Compound	Symmetry	Case	Theory	Remark	Result	experimental value
rhombohedral Al2Mg3Se6	R3	neutral aluminum antisite on the magnesium site (Al_Mg), 33-site supercell	DFT (PBEsol)	doubtful	net spin moment of the cell 0.003 μB; largest spin moment on one atom 0.000 μB	-
monoclinic SnSe	P2_1/m	2D form, 2-layer slab	HISS	doubtful: the cells may differ in a second way, such as a distortion that only some of them made, so their differences needn't come from the stated change	calculated band gap 1.52 eV	SnSe (alpha phase monolayer, staggered black-phosphorus type, Pnma): band gap = 2.12 eV (monolayer, film, 4.2 K, scanning tunneling spectroscopy)
AgCu3	P4/nmm	-	DFT (PBEsol)	-	lowest optical phonon at the zone centre (negative if imaginary) 65.61 cm⁻¹	-
CaYTeSe	R3m	-	r2SCAN meta-GGA	-	lattice constant a 4.238 Å; lattice constant c 21.29 Å; density 5.049 g/cm³; mean distance to the nearest neighbour 2.970 Å; shortest distance between two atoms 2.925 Å	-